DFT results

Q: What does GGA-PBEsol give for AgP₂ [P2₁/c, No. 14]?
A: The volume is 18.3 Å³ per atom.
Measurements on it find a volume of 18.76 Å³/atom (diffraction).

Q: What does GGA-PBE give for In₂GaAs₃ [F222, No. 22]?
A: The volume is 27.6 Å³ per atom.

Q: What does PBE+D3(BJ) give for an atomically thin sheet of InS [P6₃/mmc, No. 194] (3 layers)?
A: The calculated minimum direct band gap is 1.186 eV.
Measurements on bulk InS (orthorhombic, Pnnm) find a smallest direct gap of 2.58 eV (single crystal, 10 K, optical absorption).

Q: What does HSE give for Mg₂Cd₃ZnTe₆ [C222, No. 21]?
A: The calculated widest DOS gap near the Fermi level E_F is 1.968 eV and the calculated electronic gap between occupied and empty levels is 1.968 eV.

Q: What does GGA-PBE give for Sn2SiGeO8 [P1] (remark: doubtful)?
A: The m_h* (harmonic average over directions) is 4.687 m0.

Task: estimate the r²SCAN result for niobium substituting for molybdenum (Nb_Mo) in β-MoSi₂ (1 in 9).
Answer: calculated electronic gap between occupied and empty levels 0.000 eV

Task: estimate the GGA-PBEsol result for Sr substituting for Y in tetragonal YOCl [P4/nmm] (1 in 8) (remark: doubtful: it includes the strain energy of another functional's geometry).
Answer: substitution energy 3.91 eV

Q: What does SevenNet-0 (machine-learned potential) give for the zinc-blende Si₀.₅Ge₀.₅(110) surface (11.8 Å film, hydrogen-capped)?
A: The surface formation energy with respect to the bulk and H₂ molecules is 0.138 J m⁻².

Task: estimate the revPBE result for the Mn(111) surface [Fm3̄m, No. 225] (10.1 Å film) (remark: doubtful).
Answer: average DOS within approximately ±0.2 eV of the Fermi level 1.245 states/eV per atom

Task: estimate the GGA-PBEsol result for Ga4Sb3P [P-43m].
Answer: volume 26.2 Å³ per atom

Task: estimate the PET-MAD-S 1.6 (machine-learned potential) result for the SnSb(100) surface [P4/mmm, No. 123] (15.5 Å film).
Answer: surface formation energy 0.36 J m⁻²

Task: estimate the PET-OMAD-S (machine-learned potential) result for tin substituting for titanium (Sn_Ti) (next to 2 C and 1 N) in Ti₄CN [Cmmm, No. 65] (1 in 16).
Answer: substitution energy 3.00 eV

Task: estimate the SCAN result for tin substituting for indium (Sn_In) in Sc₂InN₃ [P3̄m1, No. 164] (1 in 8) (remark: doubtful: it includes the strain energy of another functional's geometry).
Answer: substitution energy 0.84 eV

Q: What does GGA-PBE give for the CuInTe₂(010) surface [C2/m, No. 12] (8.3 Å film)?
A: The surface formation energy is 0.28 J m⁻².

Q: What does GGA-PBEsol give for TiNbO4 [I-4m2]?
A: The magnetic moment per atom is 0.09 μB per atom.

Q: What does r²SCAN give for the K(001) surface [Im3̄m, No. 229] (13.0 Å film)?
A: The electron work function is 2.11 eV.
Experiment gives K (Im-3m) a work function of 2.2 eV (approximate value, photoelectric).

Task: estimate the GGA-PBEsol result for the ThNi₂P₂(100) surface [P4/nmm, No. 129] (4.1 Å film).
Answer: surface formation energy 1.36 J m⁻²

Task: estimate the PBE+D3 result for Mg₂CdZn₃O₆ [Cm, No. 8].
Answer: calculated band gap E_g 1.08 eV

Task: estimate the GGA-PBEsol result for the YAl₂Si₂(112̄0) surface [P3̄m1, No. 164] (8.4 Å film) (remark: doubtful).
Answer: DOS at E_F 0.596 states/eV per atom

Task: estimate the HSE06@PBE result for an atomically thin sheet of ordered GeS₀.₅Se₀.₅ [P2₁/m, No. 11] (2 layers).
Answer: calculated minimum direct band gap 1.821 eV
Measurements on bulk GeS0.5Se0.5 (alloy, Pnma) find a smallest direct gap of 1.38 eV (polarised absorption and photoreflectance).

Task: estimate the LDA result for ordered CuS₀.₅Te₀.₅ [P4mm, No. 99].
Answer: calculated band gap E_g 0.00 eV

Q: What does PBE+D3(BJ) give for a sheet of InTe [P63/mmc] (2 layers)?
A: The conduction band minimum below the vacuum level is 4.08 eV.

Q: What does r²SCAN give for tin substituting for aluminum (Sn_Al) (site 1 of 2) in InAl₅N₆ [P31m, No. 157] (1 in 15) (remark: doubtful)?
A: The substitution energy is 5.47 eV.

Task: estimate the GGA-PBEsol result for a neutral Li vacancy (next to 1 Br and 5 Cl) in Li4Cl3Br [C2/m] (under +3% of biaxial strain in the (001) plane ({311} on the underlying cubic axes), 32-atom cell).
Answer: mean outward NN displacement Δr around the defect 0.088 Å and largest host-atom relaxation distance 0.190 Å